First-principles data

compound; space group; case; experimental value; method; result
YInAs4Al2N8; #8; -; -; PBE; V/N 14.1 Å3/atom
ScGa2AlN4; P-42m; -; -; PBEsol; "average high-frequency dielectric constant 6.085; directionally averaged long-wavelength refractive index 2.467; optical anisotropy Δn (ne − no) -0.025"
InGaAlSb3; #8; initial space group Cm, form 2; -; PBEsol; energy difference relative to the monoclinic Cm structure (form 1) -5.24 meV atom⁻¹
SnSi5C6; #156; -; -; GFN1-xTB (tight binding); me* 0.83 m_e
NaLiTe2; #194; -; -; HSEsol; computed E_gap 0.64 eV
AlGaO3; #161; under biaxial strain of +2.4% in the (0001) plane; -; r2SCAN; static εr 13.5
Ba2OI2; #65; -; -; PBE; computed E_gap 2.64 eV
Ag3PS4; #31; under biaxial strain of +2.4% in the (001) plane; unstrained Ag3PS4 (Pmn21): band gap = 2.43 eV (powder, diffuse reflectance); PBEsol; computed smallest direct gap 1.108 eV